At the DFT-HSE06 level, ScBiO₃ (Cc, no. 9) shows a theoretical energy gap of 3.76 eV. According to DFT-r2SCAN, Zr₃Pd₂Cu (Cmmm, no. 65) has a mass density of 8.388 g cm⁻³, an avg. NN distance rNN of 2.848 Å, a lattice parameter a of 4.563 Å, a b of 13.78 Å, a c lattice constant of 3.463 Å and an average distance from the Pd site to its 8 nearest neighbors of 2.882 Å. According to PET-OMat-S (machine-learned potential), Fe₉Al₂In (P3̄m1, no. 164) has an E_f of -0.06 eV per atom. According to DFT-r2SCAN, Y₂NiGe₃ (P6/mmm, no. 191) (+3% biaxial strain in the (11-20) plane, other dimensions held) has an avg. NN distance rNN of 2.575 Å, a smallest first-neighbour distance of yttrium of 3.127 Å and a longest Y bond length in the first coordination shell of 3.291 Å. At the SCC-DFTB+LJ (tight binding) level, C₂₈H₁₄O₆ (P2₁/c, no. 14) (at 4 GPa) (remark: doubtful) shows a hole effective mass (harmonic mean over directions) of 7.316 m_e. According to DFT-PBEsol, BaAg₂GeS₃Se (P2₁, no. 4) (-3% biaxial strain in the (100) plane, other dimensions held) has a ΔE vs. the undeformed cell of 16.59 meV per atom and a mean in-plane stress σ∥ (positive = tensile) of -3.776 GPa. At the PET-OMAD-S (machine-learned potential) level, La2Ni4Sb2CN (C2/m) (-0.75% uniaxial strain along [010]) shows a ΔE vs. the undeformed cell of 0.392 meV per atom and a σ (uniaxial, tension positive) of -1.046 GPa. According to rSCAN, Na₂CdBr₄ (Cmmm, no. 65) (-0.75% uniaxial strain along [001]) has a median optical excitation energy of 8.794 eV, a ΔE vs. the undeformed cell of 0.221 meV per atom and a σ (uniaxial, tension positive) of -0.297 GPa. At the DFT-r2SCAN level, ZrTi5C4 (P3m1) shows a mass density of 4.888 g cm⁻³, an avg. NN distance rNN of 2.119 Å, a lattice parameter a of 3.108 Å, a c lattice constant of 15.38 Å and an average distance from the Zr site to its 3 nearest neighbors of 2.202 Å. According to DFT-r2SCAN, MoIr3 (P63/mmc) (-1.5% biaxial strain in the (0001) plane) has a lattice parameter a of 5.430 Å, a c lattice constant of 4.437 Å, a mass density of 19.72 g cm⁻³, an avg. NN distance rNN of 2.711 Å, a smallest first-neighbour distance of molybdenum of 2.715 Å and a longest Mo bond length in the first coordination shell of 2.718 Å. In the lab, unstrained MoIr3 (P63/mmc) shows a = 5.487, c = 4.385 Å (polycrystal, X-ray powder diffraction). According to AM05, Ag4Ge2S4TeSe (Cm) (+2% biaxial strain in the (001) plane, other dimensions held) has a conduction-band effective mass of 0.09 m_e. At the HSE06+D3 level, ZnSe (R3̄m, no. 166) shows a theoretical minimum vertical band gap of 2.822 eV and a hole effective mass (harmonic mean over directions) of 0.617 m_e. Experiment gives ZnSe (cubic, F-43m) a band gap of 2.67 eV (300 K). Experiment gives ZnSe (zincblende, F-43m) a hole mass of 0.6 m_e. According to vdW-DF-C09, NiAg₆ (R3̄m, no. 166) has a density of electronic states g(E) within roughly 0.2 eV on either side of the Fermi level of 0.384 states/eV per atom. According to DFT (LDA), Fe₄PtPd (F4̄3m, no. 216) (+1% uniaxial strain along [001]) has a volume per atom of 11.9 Å³ per atom. At the DFT-PBEsol level, BaLi4Se3 (Cmcm) shows a volume per atom of 21.2 Å³ per atom. At the DFT (LDA) level, Na2IrBr5 (P4/mmm) shows a density of electronic states g(E) within roughly 0.2 eV on either side of the Fermi level of 0.433 states/eV per atom. According to DFT (LDA), MoReS₄ (Pmmn, no. 59) has a density of electronic states g(E) within roughly 0.4 eV on either side of the Fermi level of 0.437 states/eV per atom. According to B1WC, Y2ScTiO6 (R-3) has an onset energy of strong light absorption (abs. coeff. 10/μm) of 2.255 eV, a reflectance at 589 nm of 18.66 %, a real part of the complex refractive index at 589 nm of 2.520, an absorption index k at 589 nm of 0.045, a real part of the complex refractive index at 193 nm of 2.663 and an absorption index k at 193 nm of 0.323. According to DFT-r2SCAN, Mg2TaN3 (C2/c) (+0.75% uniaxial strain along [010]) has a hole effective mass (harmonic mean over directions) of 0.608 m_e, a ΔE vs. the undeformed cell of 0.226 meV per atom and a σ (uniaxial, tension positive) of 0.898 GPa. At the DFT (LDA) level, ordered Ba₃Sn₀.₅Si₀.₅O (P4/mmm, no. 123) shows a volume per atom of 29.9 Å³ per atom. At the DFT-HSE06 level, Mn₂CoGe (P4/mmm, no. 123) (+3% biaxial strain in the (001) plane) (remark: doubtful: it relaxed to a cell whose proportions differ from the given one's by over 8%) shows a density of electronic states g(E) within roughly 0.2 eV on either side of the Fermi level of 0.327 states/eV per atom, a spin polarization near the Fermi level of -21.37 %, a maximum atom-resolved spin moment of 4.264 μ_B, a ΔE vs. the undeformed cell of 9.713 meV per atom and a mean in-plane stress σ∥ (positive = tensile) of 2.920 GPa. At the PET-OMat-S (machine-learned potential) level, Mn₂Fe₂PtNi₃ (C2/m, no. 12) shows a Debye temperature ΘD from the average sound velocity of 355.2 K. At the DFT-r2SCAN level, Sr₂PdH₄ (I4/mmm, no. 139) shows a volume per atom of 15.0 Å³ per atom. At the N12 level, VO (P63mc) shows a volume per atom of 9.9 Å³ per atom. Experimentally, VO (Fm-3m) has a volume of 8.74 Å³/atom (diffraction). At the EAM (force field) level, Co₄Pt₃Ni₃ (P3m1, no. 156) shows a volume per atom of 12.2 Å³ per atom. At the EAM (force field) level, PtPdNi₃ (Imm2, no. 44) shows a B0 of 188 GPa. At the DFT-PBEsol level, Rh₄NiCu₅ (P3m1, no. 156) shows a volume per atom of 12.4 Å³ per atom. At the r²SCAN-L level, Pd3Al (I4/mmm) shows a volume per atom of 14.8 Å³ per atom. At the r²SCAN+SOC level, Au2CuTiTe4 (I-42m) shows a volume per atom of 29.0 Å³ per atom. According to DFT-r2SCAN, ZrNb₃CrN₅ (Imm2, no. 44) has a magnetic moment of 0.18 μB/atom. At the DFT-r2SCAN level, ordered AlTa₀.₇₅Nb₀.₂₅O₄ (C2, no. 5) shows a hole effective mass (harmonic mean over directions) of 1.861 m_e. At the DFT-r2SCAN level, Fe₅Pt₄Pd (Pmmm, no. 47) shows a density of electronic states g(E) within roughly 0.2 eV on either side of the Fermi level of 0.578 states/eV per atom, a spin polarization near the Fermi level of -54.61 % and a maximum atom-resolved spin moment of 3.351 μ_B.